Calculated properties

Calculations on BaCuSn3 (space group I4mm) with DFT (LDA) yield a density of states within about 0.2 eV of the Fermi energy of 0.288 states/eV per atom.

Calculations on CaGeN (space group P4/nmm) (+3% uniaxial strain along [001], other dimensions held) with HISS yield a density of states within about 0.2 eV of the Fermi energy of 0.140 states/eV per atom, a strain energy E_s of 11.83 meV/atom and a stress along the uniaxial loading direction (positive for tension) of 7.608 GPa.

Calculations on Mo4PdSi5 (space group P4/mmm) (on the lattice of Ru4PdSi5) with vdW-DF-C09 (remark: doubtful) yield a density of states within about 0.2 eV of the Fermi energy of 0.890 states/eV per atom.

Calculations on L10 NiFe (+3% uniaxial strain along [100]) with DFT (LDA) yield a density of states within about 0.2 eV of the Fermi energy of 0.777 states/eV per atom, a mean magnitude of the group velocity on the Fermi surface of 3.697 10⁵ m/s, a spin polarisation in the vicinity of the Fermi level of -8.25 %, a largest atomic spin magnetic moment of 2.334 μ_B and a stress along the uniaxial loading direction (positive for tension) of 8.450 GPa. When unstrained NiFe (alloy, Fm-3m) is measured, the ordered moment is 2.6 μB (for Fe, neutron diffuse scattering).